ordered PtGe0.5Si0.5 (Pmn21, orthorhombic), -1% biaxial strain in the (010) plane / r²SCAN+SOC / computed VBM–CBM gap 0.0 eV
ordered Na2AuSb0.5As0.5 (Amm2, orthorhombic), +1.5% biaxial strain in the (100) plane, other dimensions held / HSE06@PBE / computed VBM–CBM gap 0.8 eV
BaPb2As2O8 (P1, triclinic), +2% biaxial strain in the (010) plane / PBE0@PBE / computed VBM–CBM gap 5.4 eV
Au2PdInSn4 (P2/m, monoclinic) / LAK / computed VBM–CBM gap 0.0 eV
diamond (C), -2% biaxial strain in the (001) plane / DFT-PBEsol / computed VBM–CBM gap 3.8 eV [experimental value: unstrained C (diamond, Fd-3m): band gap = 5.5 eV (300 K)]
ordered ScTeCl0.5I0.5 (P3m1, trigonal) / GW (G0W0 from PBEsol) / computed VBM–CBM gap 1.9 eV
InGe2SbSe5 (P3m1, trigonal) / DFT-HSE06 / computed VBM–CBM gap 0.9 eV
YFe3 (R-3m, rhombohedral), +1.5% uniaxial strain along [0001] / DFT-PBEsol / computed VBM–CBM gap 0.0 eV
SbVC2 (P63mc, hexagonal) / DFT-PBEsol / computed VBM–CBM gap 0.0 eV
Tl2CO3 (C2/m, monoclinic), +1.5% biaxial strain in the (010) plane / DFT-PBEsol / computed VBM–CBM gap 2.4 eV
ordered NiGe0.625Si0.375 (Pm, monoclinic), +4.5% shear strain between [100] and [010] / DFT-PBE / computed VBM–CBM gap 0.0 eV
NiAlF5 (C2/m) / DFT-PBEsol / computed VBM–CBM gap 1.0 eV
NaLiMn2S4 (Pmm2), -0.5% biaxial strain in the (001) plane / DFT-PBE (remark: not the ground state) / computed VBM–CBM gap 0.0 eV
GeSi3 (R3m) / HSE06@PBE / computed VBM–CBM gap 1.1 eV
ordered ZnTe0.5S0.25Se0.25 (Amm2, orthorhombic) / HSE06@PBE / computed VBM–CBM gap 1.8 eV
NaGe3P3 (Pmc21, orthorhombic), -3% biaxial strain in the (001) plane / HSE03 (remark: doubtful: the step to a band edge, which was taken from another method's bands, may not hold here) / computed VBM–CBM gap 1.6 eV [experimental value: unstrained NaGe3P3 (Pmc21): band gap = 2.06 eV (powder, diffuse reflectance)]
BN (Fmm2, orthorhombic), -2% uniaxial strain along [001] / GFN1-xTB (tight binding) / computed VBM–CBM gap 3.9 eV [experimental value: unstrained BN (h-BN, P63/mmc): band gap = 5.9 eV (approximate)]
GaScInN3 (P3m1, trigonal) / DFT (LDA) / computed VBM–CBM gap 1.4 eV
Si / GW (G0W0 from PBE) / computed VBM–CBM gap 1.1 eV [experimental value: band gap = 1.12 eV (diamond cubic, 300 K, absorptance spectroscopy with Tauc analysis)]
wurtzite Si0.5Ge0.5 / DFT-HSE06 / computed VBM–CBM gap 1.0 eV [experimental value: Si0.5Ge0.5 (alloy, amorphous): optical gap = 1.43 eV (film, hydrogenated a-Si,Ge:H, about 50 at.% Ge, magnetron sputtered, Tauc plot)]
CdHfSi2O7 (C2, monoclinic) / HSE06@PBE / computed VBM–CBM gap 5.5 eV
LuGe2TaO6 (P4/mmm, tetragonal), on the lattice of TiGe2TaO6 / DFT (LDA) / computed VBM–CBM gap 0.0 eV
NaZn2 (P6/mmm) / revPBE / computed VBM–CBM gap 0.0 eV
SnO2 (I-42d, tetragonal) / DFT-PBEsol / computed VBM–CBM gap 2.4 eV [experimental value: SnO2 (P42/mnm): band gap = 3.7 eV (n-type)]
Al2AsBi (R3m, rhombohedral), on the lattice of Al2AsSb / DFT-PBE / computed VBM–CBM gap 0.0 eV
InGa3O6 (Cm), -3% uniaxial strain along [001] / DFT-PBEsol / computed VBM–CBM gap 1.2 eV [experimental value: (In0.25Ga0.75)2O3 (alloy): band gap = 4.55 eV (film)]
hcp Ag (P63/mmc), +2.4% biaxial strain in the (10-10) plane / optB88-vdW / computed VBM–CBM gap 0.0 eV [experimental value: unstrained Ag (Fm-3m): band gap = 0 eV (a metal, no gap)]
brookite TiO2 (Pbca) / DFT (LDA) / computed VBM–CBM gap 2.2 eV [experimental value: band gap = 3.0 eV (brookite)]
Ba2ScTaO6 (P4/mmm, tetragonal), +1.5% uniaxial strain along [100], other dimensions held / DFT-PBEsol / computed VBM–CBM gap 1.1 eV [experimental value: unstrained Ba2ScTaO6 (Fm-3m): band gap = 4.66 eV (powder, diffuse reflectance)]
BaPbZr2O6 (Pmm2, orthorhombic) / DFT-HSE06 / computed VBM–CBM gap 4.8 eV
ordered Sn0.25Si0.25Ge0.5 (P-4m2, tetragonal), -2% uniaxial strain along [100] / PBE+D3(BJ) / computed VBM–CBM gap 0.0 eV
Pb2CuMgO4 (P4/mmm, tetragonal) / LDA+U / computed VBM–CBM gap 0.0 eV